Calculated properties

compound & symmetry & case & functional & remark & result & experimental value \\
\hline
TaWS3Se & - & sheet, +1% uniaxial strain in its plane, at right angles to a shortest lattice vector & r2SCAN+rVV10 & - & DOS near EF (about ±0.2 eV) 0.437 states/eV per atom & - \\
β-tungsten diphosphide & - & -2.4% axial strain in the [100] direction & LDA & - & calculated band-gap energy 0.0 eV & unstrained WP2 (Cmc21): band gap = 0 eV (a metal, no gap) \\
In2AlN2As & No. 156 & - & GGA-PBEsol & - & DOS near EF (about ±0.2 eV) 0.214 states/eV per atom & - \\
InGaSbAs & Pmm2 & - & PET-MAD-S 1.6 (machine-learned potential) & - & ΔEf -0.3 eV per atom & - \\
neodymium chromite (NdCrO3) & No. 221 & - & GGA-PBEsol & - & max. atomic spin moment ms 3.005 μ_B & NdCrO3 (orthorhombic perovskite, Pnma): ordered moment = 2.6 μB (for Cr, neutron diffraction) \\
PtNiSi2 & Pmc21 & -0.75% biaxial strain in the (001) plane & GGA-PBE & - & electronic DOS g(EF) 0.235 states/eV per atom; E_strained − E_unstrained 1.433 meV/atom; average of the two in-plane principal stresses (tension taken as positive) -2.264 GPa & - \\
B32 LiCd & - & - & GGA-PBE & - & DOS near EF (about ±0.2 eV) 0.341 states/eV per atom; avg. Fermi velocity vF 10.12 10⁵ m/s & - \\
In7PAs6 & No. 146 & (11-20) plane strained biaxially by +1.5% & GFN1-xTB (tight binding) & - & mean atomic volume 28 Å3/atom & - \\
Ca2SnPBr3 & No. 123 & +1.5% axial strain in the [100] direction & r²SCAN & - & c 5.856 Å; calculated density 3.722 g/cm^3; avg. NN distance rNN 2.933 Å; shortest center-to-vertex distance in the Br coordination polyhedron 2.928 Å; distance from Br to its farthest first-shell neighbor 3.015 Å; average lateral strain -0.179 % & - \\
zinc blende boron phosphide & No. 216 & - & r²SCAN & - & calculated band-gap energy 1.4 eV & band gap = 2.0 eV (300 K) \\
Ga2B2N3As & No. 25 & at 8 GPa & GW (G0W0 from PBE) & - & calculated band-gap energy 1.2 eV & - \\
Ti2Rh5Co2Al5 intermetallic & No. 99 & - & rev-vdW-DF2 & - & DOS near EF (about ±0.4 eV) 0.572 states/eV per atom; spin polarization near the Fermi level 2.34 %; max. atomic spin moment ms 0.332 μ_B & - \\
SrYCo4C4 (strontium yttrium cobalt carbide) & No. 22 & - & MACE-MPA-0 (machine-learned potential) & - & ΔEf -0.1 eV per atom & - \\
ZrAg5Sn2 intermetallic & No. 25 & (100) plane strained biaxially by +2% & PET-OMAD-S (machine-learned potential) & doubtful: it relaxed to a cell whose proportions differ from the given one's by over 8% & mean atomic volume 19 Å3/atom & - \\
titanium monosilicide (TiSi) & No. 65 & - & GGA-PBE & - & lowest zone-center optical phonon frequency (negative if imaginary) 127.4 cm-1 & - \\
RbSrBr2I & P4/mmm & - & GGA-PBEsol & - & direction-averaged hole mass mh (harmonic mean) 1.559 mₑ & - \\